Calculated properties

* TiNiSb in #216: SevenNet-0 (machine-learned potential) shear modulus (Hill average) 43.79 GPa, Young's modulus (Hill average) 118.6 GPa, elastic constant C11 203.3 GPa, elastic constant C12 101.8 GPa, elastic constant C44 39.70 GPa, Poisson's ratio (Hill average) 0.354
* Ba2TiRuO6 in #123: MACE-MPA-0 (machine-learned potential) shear modulus (Hill average) 79.53 GPa, Young's modulus (Hill average) 205.1 GPa, elastic constant C11 249.5 GPa, elastic constant C12 121.3 GPa, elastic constant C13 120.0 GPa, elastic constant C33 241.9 GPa
* InGa2P3 in #156: PET-MAD-S 1.6 (machine-learned potential) shear modulus (Hill average) 41.55 GPa, Young's modulus (Hill average) 104.7 GPa, elastic constant C11 133.7 GPa, elastic constant C12 44.62 GPa, elastic constant C13 36.37 GPa, elastic constant C33 153.5 GPa
* Ti3Mo3C4Si2 in #164: SevenNet-l3i5 (machine-learned potential) shear modulus (Hill average) 80.82 GPa, Young's modulus (Hill average) 213.1 GPa, elastic constant C11 303.2 GPa, elastic constant C12 137.1 GPa, elastic constant C13 154.5 GPa, elastic constant C33 260.5 GPa
* TiNi3GeSi3 in #6: PET-OMat-S (machine-learned potential) (remark: doubtful: it relaxed to a cell whose proportions differ from the given one's by over 8%) shear modulus (Hill average) 30.17 GPa, Young's modulus (Hill average) 84.00 GPa
* CdHgZn2Te4 in #156: PET-OMAD-S (machine-learned potential) shear modulus (Hill average) 16.30 GPa, Young's modulus (Hill average) 43.51 GPa, elastic constant C11 64.06 GPa, elastic constant C12 34.64 GPa, elastic constant C13 28.91 GPa, elastic constant C33 82.66 GPa
* ordered Ta0.5Nb0.5N in #174: MACE-MPA-0 (machine-learned potential) shear modulus (Hill average) 95.54 GPa, Young's modulus (Hill average) 262.9 GPa, elastic constant C11 468.3 GPa, elastic constant C12 312.6 GPa, elastic constant C13 263.5 GPa, elastic constant C33 573.3 GPa
* MgPbAs2 in #156: PET-OMAD-S (machine-learned potential) shear modulus (Hill average) 14.84 GPa, Young's modulus (Hill average) 39.55 GPa, elastic constant C11 66.20 GPa, elastic constant C12 41.85 GPa, elastic constant C13 18.61 GPa, elastic constant C33 67.24 GPa
* InY6Li in #187, keeping the CaY6Li lattice: PET-MAD-S 1.6 (machine-learned potential) shear modulus (Hill average) 15.74 GPa, Young's modulus (Hill average) 39.78 GPa, elastic constant C11 53.69 GPa, elastic constant C12 18.97 GPa, elastic constant C13 13.07 GPa, elastic constant C33 54.79 GPa
* AgCuSn in I4/mmm: PET-OMat-S (machine-learned potential) shear modulus (Hill average) 23.08 GPa, Young's modulus (Hill average) 63.32 GPa, elastic constant C11 101.7 GPa, elastic constant C12 71.33 GPa, elastic constant C13 66.42 GPa, elastic constant C33 131.6 GPa
* ordered In0.5Al0.5N in #166: LDA shear modulus (Hill average) 139.7 GPa, Young's modulus (Hill average) 346.5 GPa, elastic constant C11 422.4 GPa, elastic constant C12 140.7 GPa, elastic constant C13 96.73 GPa
* W4Nb3 in C2/m: MACE-MPA-0 (machine-learned potential) shear modulus (Hill average) 97.07 GPa, Young's modulus (Hill average) 261.9 GPa
* ordered Ge2.5Sn0.5N4 in #82: SevenNet-l3i5+D3(BJ) (machine-learned potential) shear modulus (Hill average) 81.19 GPa, Young's modulus (Hill average) 211.1 GPa, elastic constant C11 240.4 GPa, elastic constant C12 144.7 GPa, elastic constant C13 145.8 GPa, elastic constant C33 230.1 GPa
* Y2GeSiO7 in Cm: MACE-MPA-0+D3(BJ) (machine-learned potential) shear modulus (Hill average) 49.52 GPa, Young's modulus (Hill average) 131.6 GPa
* BiVO4 in #65: MACE-MPA-0 (machine-learned potential) (remark: doubtful: it relaxed to a cell whose proportions differ from the given one's by over 8%) shear modulus (Hill average) 69.72 GPa, Young's modulus (Hill average) 183.2 GPa, Poisson's ratio (Hill average) 0.314, longitudinal speed of sound in a polycrystal 6.080 km/s, transverse speed of sound in a polycrystal 3.169 km/s, elastic Debye temperature 450.0 K
* CdZn2In2O6 in #160: SevenNet-l3i5 (machine-learned potential) shear modulus (Hill average) 36.38 GPa, Young's modulus (Hill average) 99.54 GPa, elastic constant C11 186.4 GPa, elastic constant C12 121.9 GPa, elastic constant C13 82.97 GPa, elastic constant C33 187.4 GPa
* ZnSnPSb in #24: PBEsol (remark: doubtful) shear modulus (Hill average) 29.06 GPa, Young's modulus (Hill average) 74.62 GPa, Poisson's ratio (Hill average) 0.284, longitudinal speed of sound in a polycrystal 4.261 km/s, transverse speed of sound in a polycrystal 2.341 km/s, elastic Debye temperature 261.0 K
* CdGeNBi in #156: PET-OMat-S (machine-learned potential) shear modulus (Hill average) 11.74 GPa, Young's modulus (Hill average) 32.49 GPa, elastic constant C11 80.25 GPa, elastic constant C12 34.58 GPa, elastic constant C13 29.68 GPa, elastic constant C33 71.88 GPa
* Ta2W3CN4 in #139: PET-MAD-S 1.6 (machine-learned potential) shear modulus (Hill average) 104.5 GPa, Young's modulus (Hill average) 282.0 GPa, elastic constant C11 594.9 GPa, elastic constant C12 331.1 GPa, elastic constant C13 204.4 GPa, elastic constant C33 328.6 GPa
* BiSbSTe2 in #160: MACE-MPA-0+D3(BJ) (machine-learned potential) shear modulus (Hill average) 18.36 GPa, Young's modulus (Hill average) 46.57 GPa, elastic constant C11 70.14 GPa, elastic constant C12 20.43 GPa, elastic constant C13 24.29 GPa, elastic constant C33 36.52 GPa
* LaYTa2O8 in #5: MACE-MPA-0+D3(BJ) (machine-learned potential) shear modulus (Hill average) 66.66 GPa, Young's modulus (Hill average) 173.8 GPa, Poisson's ratio (Hill average) 0.304, longitudinal speed of sound in a polycrystal 5.581 km/s, transverse speed of sound in a polycrystal 2.963 km/s, elastic Debye temperature 418.4 K
* TaTi3C4 in #215: PET-OMat-S (machine-learned potential) shear modulus (Hill average) 54.51 GPa, Young's modulus (Hill average) 147.5 GPa, elastic constant C11 217.9 GPa, elastic constant C12 142.1 GPa, elastic constant C44 69.54 GPa
* MgCdZn4O6 in #156: CHGNet 0.3.0 (machine-learned potential) shear modulus (Hill average) 29.81 GPa, Young's modulus (Hill average) 81.74 GPa, elastic constant C11 145.2 GPa, elastic constant C12 86.65 GPa, elastic constant C13 81.08 GPa, elastic constant C33 164.6 GPa
* zinc-blende InSb: PET-MAD-S 1.6 (machine-learned potential) shear modulus (Hill average) 21.37 GPa, Young's modulus (Hill average) 55.25 GPa, elastic constant C11 62.62 GPa, elastic constant C12 35.39 GPa, elastic constant C44 28.91 GPa, Poisson's ratio (Hill average) 0.293 [observed: shear modulus = 23 GPa (isotropic average), Young's modulus = 61.9 GPa (zincblende, isotropic polycrystal average), C11 = 67 GPa (zincblende, single crystal, 298 K, adiabatic), C12 = 36.5 GPa (300 K), C44 = 30.2 GPa (single crystal, 300 K), Poisson's ratio = 0.298 (isotropic average of measured elastic constants)]
* MgPbN2 in #166: PBEsol shear modulus (Hill average) 94.07 GPa, Young's modulus (Hill average) 230.8 GPa, elastic constant C11 303.5 GPa, elastic constant C12 82.52 GPa, elastic constant C13 56.14 GPa
* willemite-II Si3N4: PET-MAD-S 1.6 (machine-learned potential) shear modulus (Hill average) 154.5 GPa, Young's modulus (Hill average) 386.5 GPa, elastic constant C11 380.0 GPa, elastic constant C12 197.9 GPa, elastic constant C44 220.2 GPa, Poisson's ratio (Hill average) 0.251 [observed: Si3N4 (P63/m): Young's modulus = 300 GPa (ceramic, hot-pressed, fully dense), Poisson's ratio = 0.27 (ceramic, 298 K, hot-pressed with Y2O3 sintering aid); Si3N4 (phase not stated): shear modulus = 120 GPa (ceramic, hot-pressed, porosity below 0.1%)]
* ZnSiN2 in R3m: MACE-MPA-0+D3(BJ) (machine-learned potential) shear modulus (Hill average) 89.31 GPa, Young's modulus (Hill average) 229.6 GPa, elastic constant C11 314.5 GPa, elastic constant C12 113.7 GPa, elastic constant C13 87.65 GPa, elastic constant C33 401.0 GPa
* KBO2 in #227: PET-OMat-S (machine-learned potential) shear modulus (Hill average) 98.80 GPa, Young's modulus (Hill average) 242.8 GPa, elastic constant C11 241.7 GPa, elastic constant C12 102.8 GPa, elastic constant C44 125.1 GPa
* InGaS2 in P-6m2, on the lattice of InGaSe2: MACE-MPA-0+D3(BJ) (machine-learned potential) shear modulus (Hill average) 15.24 GPa, Young's modulus (Hill average) 34.26 GPa, elastic constant C11 66.39 GPa, elastic constant C12 16.88 GPa, elastic constant C13 -1.86 GPa, elastic constant C33 16.12 GPa
* ScInS2Te in Imm2: PBE shear modulus (Hill average) 4.87 GPa, Young's modulus (Hill average) 12.91 GPa, Poisson's ratio (Hill average) 0.326, longitudinal speed of sound in a polycrystal 2.334 km/s, transverse speed of sound in a polycrystal 1.185 km/s
* Sn2Ge5C in #156: GFN1-xTB (tight binding) shear modulus (Hill average) 14.87 GPa, Young's modulus (Hill average) 41.80 GPa, elastic constant C11 91.11 GPa, elastic constant C12 78.30 GPa, elastic constant C13 48.06 GPa, elastic constant C33 131.1 GPa
* LuScNi4O8 in #12: PET-OMat-S (machine-learned potential) shear modulus (Hill average) 25.12 GPa, Young's modulus (Hill average) 71.32 GPa